Calculations on Ge1 N8 Si4 Zr1 (No. 160) with GFN1-xTB (tight binding) yield a second-order elastic constant C13 of 126.8 GPa, a second-order elastic constant C33 of 393.7 GPa and a second-order elastic constant C44 of 128.1 GPa. With DFT-PBE, we obtain for BaFeF4 (Cmc21) (spins ferromagnetic) a net magnetization of 0.67 μB/atom. With rev-vdW-DF2, we obtain for Ge1 Sc4 Te7 (No. 164) a m_e* of 0.59 m_0. Calculations on palladium dibromide (No. 15) (+1.2% shear, axes [001] and [010]) with DFT (LDA) (remark: doubtful: the gap is so narrow that the bands may be inverted) yield an orientationally averaged effective hole mass (harmonic average) of 1.115 m_0. With Stillinger-Weber (force field), we obtain for zinc(II) sulfide (No. 186) (biaxially strained by +1% in the (0001) plane) a volume per atom of 19.9 Å^3/atom. In experiments on unstrained ZnS (8-layer polytype, P63mc), the volume is 19.71 Å³/atom (diffraction). With DFT (LDA), we obtain for VSe (Cmcm) (at 8 GPa) a maximum local spin moment of 2.232 μ_B. Calculations on Ge2 Hf1 Si2 Ti3 (No. 6) with LAK yield a near-Fermi-level density of states (DOS, window half-width ≈ 0.2 eV) of 0.264 states/eV per atom. Calculations on BN (P-6m2) (+3% biaxial strain in the (0001) plane, other dimensions held) with GLLB-SC (remark: doubtful) yield an orientationally averaged effective hole mass (harmonic average) of 1.597 m_0. With DFT-PBE, we obtain for PbSnO3 (R32) a volume per atom of 15.3 Å^3/atom. Experimentally, PbSnO3 (Fd-3m) has a volume of 15.39 Å³/atom (diffraction). Calculations on L10 CoPd with DFT-PBEsol yield a volume per atom of 12.7 Å^3/atom. Calculations on As2 Bi1 Ga3 (No. 119) with DFT-PBE yield a formation energy of -0.18 eV per atom. Calculations on high-temperature clinopyroxene LiCrSi2O6 (FM state) with AM05 yield a maximum local spin moment of 2.727 μ_B. When LiCrSi2O6 (P21/c) is measured, the ordered moment is 2.06 μB (for Cr, by neutron diffraction). Calculations on Mo1 O8 Ta1 V1 (No. 8) with DFT-PBEsol yield a m_e* of 1.12 m_0. Calculations on gadolinium(III) oxide (No. 115) with DFT (r2SCAN) yield a bulk modulus B of 113 GPa. Experiment gives Gd2O3 (C-type cubic, Ia-3) a bulk modulus of 118 GPa (Birch-Murnaghan fit with B0' = 13.9, high-pressure XRD). Calculations on a 2D sheet of S6 Sn2 Zr1 with DFT (LDA) yield a valence band maximum below the vacuum level of 6.71 eV. Calculations on Cd1 O4 Sn1 Zn2 (No. 1) with SevenNet-l3i5 (machine-learned potential) (remark: without LO-TO splitting) yield a highest-frequency Γ mode without LO–TO splitting of 473 cm-1. With PET-MAD-S 1.6 (machine-learned potential), we obtain for C54 titanium disilicide (No. 70) (+1.2% strain applied along the [010] axis) a volume per atom of 14.0 Å^3/atom. Experiment gives unstrained TiSi2 (Fddd) a volume of 14.14 Å³/atom (diffraction). With DFT-PBEsol, we obtain for C5 Hf1 Si5 Sn1 (No. 156) (at a pressure of 10 GPa) (remark: doubtful) a near-Fermi-level density of states (DOS, window half-width ≈ 0.4 eV) of 0.201 states/eV per atom. Calculations on Co2 Hf1 (No. 227) with DFT-PBE yield a lowest zone-centre optic mode frequency (negative when imaginary) of 102.2 cm-1. With rev-vdW-DF2, we obtain for Ge1 Mg2 O4 Sn1 (No. 8) (-3% strain along [100], no Poisson relaxation) an average nearest-neighbor distance of 2.064 angstrom, a minimum first-shell distance around Ge of 1.924 angstrom and a longest Ge bond length in the first coordination shell of 2.258 angstrom. Calculations on Sn2HfTiO6 (Fm-3m) with DFT (r2SCAN) yield a unit-cell parameter a of 8.020 angstrom, a mass per unit volume of 7.207 g/cm3 and an average nearest-neighbor distance of 2.141 angstrom. Calculations on Al3 As2 Ga1 P2 (No. 160) with DFT-PBEsol yield a m_e* of 0.33 m_0. Calculations on Mg1 O3 Zn2 (No. 186) with MACE-MPA-0+D3(BJ) (machine-learned potential) yield a volume per atom of 12.1 Å^3/atom. Calculations on Co3Ni4Ge4 (P3m1) (+1% biaxial strain in the (11-20) plane) with PET-OMat-S (machine-learned potential) yield an E(ε) − E(0) of 1.667 meV per atom and a mean biaxial stress (tension positive) of 2.063 GPa. With GFN1-xTB (tight binding), we obtain for B4 Ga1 N5 (No. 160) (biaxially strained by +1% in the (10-10) plane) an orientationally averaged effective hole mass (harmonic average) of 2.883 m_0, an E(ε) − E(0) of 2.894 meV per atom and a mean biaxial stress (tension positive) of 6.506 GPa. With GW (G₀W₀@PBE), we obtain for Al3 As1 Ga3 P5 (No. 1) a calculated minimum direct band gap of 2.282 eV. With DFT-PBEsol, we obtain for ScGe2TaO6 (Fm-3m) (at 1.5 GPa) a calculated energy gap of 1.65 eV. With HSE06@PBE, we obtain for Ga2 La1 O6 Y1 (No. 121) a calculated energy gap of 5.50 eV. Calculations on Nb2TiRe (P2/m) (+2.4% biaxial strain in the (001) plane, other dimensions held) with DFT-PBEsol yield a near-Fermi-level density of states (DOS, window half-width ≈ 0.2 eV) of 1.053 states/eV per atom, an E(ε) − E(0) of 25.75 meV per atom and a mean biaxial stress (tension positive) of 10.01 GPa. Calculations on RbVF6 (P42/mcm) with PBE+U yield a volume per atom of 18.4 Å^3/atom. With DFT-PBEsol, we obtain for anti-CdI2-type disilver fluoride a near-Fermi-level density of states (DOS, window half-width ≈ 0.2 eV) of 0.123 states/eV per atom. With DFT-PBE, we obtain for ScZnTlC2 (P-4m2) (at 15 GPa) (remark: doubtful) a near-Fermi-level density of states (DOS, window half-width ≈ 0.2 eV) of 0.094 states/eV per atom.